First-principles data

At the PBE+D3 level, AuNaTe₄ (space group P2/c) (remark: doubtful: it includes the strain energy of another functional's geometry) shows an E_form of -0.20 eV/atom.
At the rev-vdW-DF2 level, GaVSi2 (space group R3m) shows an electronic DOS in a window of about ±0.2 eV centered on the Fermi energy of 0.866 states/eV per atom and an average Fermi velocity of 4.206 10⁵ m/s.
According to DFT-PBEsol, KSc₂AgO₄ (space group C2/m) (-3% axial strain in the [100] direction) has a unit cell dimension a of 12.08 Å, a lattice parameter b of 3.179 Å, a cell length c of 5.545 Å, a density of 4.828 g cm⁻³, a ⟨d_NN⟩ of 2.177 Å and a shortest Ag nearest-neighbour distance of 2.425 Å.
According to HSE06@PBE, 2H-WSSe (space group P63mc) (+3% shear strain between [1-100] and [11-20]) has a calculated E_g of 1.22 eV. In experiments on WSSe (P3m1), the optical gap is 1.89 eV (film, 1 layer, 4 K, reflectance contrast and photoluminescence).
At the DFT-PBE level, AuCu₅Cl₆ (space group R3) shows a unit cell dimension a of 6.649 Å, a cell length c of 19.67 Å, a density of 4.811 g cm⁻³ and a ⟨d_NN⟩ of 2.330 Å.
According to vdW-DF-cx, In2B3N5 (space group Fmm2) has an average electron effective mass of 0.48 m_0.
According to Stillinger-Weber (force field), a sheet of MoS2 (remark: without LO-TO splitting) has a top zone-centre optical mode of 506 1/cm.
According to DFT-HSE06, Sr₂TiFeO₆ (space group Fm3̄m) (remark: doubtful: the run may have ended in a false, metastable or unconverged electronic or spin state) has a magnetization M of 0.20 μB/atom.